Computed values

ordered NiSi0.25Ge0.75 (Pm, No. 6), -2% equibiaxial strain in (001) by GGA-PBEsol → atomic volume 12.6 A^3/atom
SrZrO3 (Cmcm, No. 63), -1.5% equibiaxial strain in (001) by CHGNet 0.3.0 (machine-learned potential) → atomic volume 14.1 A^3/atom [observed: unstrained SrZrO3 (Pnma): volume 13.79 Å³/atom (diffraction)]
LaAl2Ga2 (P-3m1, No. 164) by PBE+D3(BJ) → atomic volume 22.4 A^3/atom
SiC (P6_3mc, No. 186) by non-SCC DFTB (tight binding) → atomic volume 10.5 A^3/atom [observed: SiC (R3m): volume 10.33 Å³/atom (diffraction)]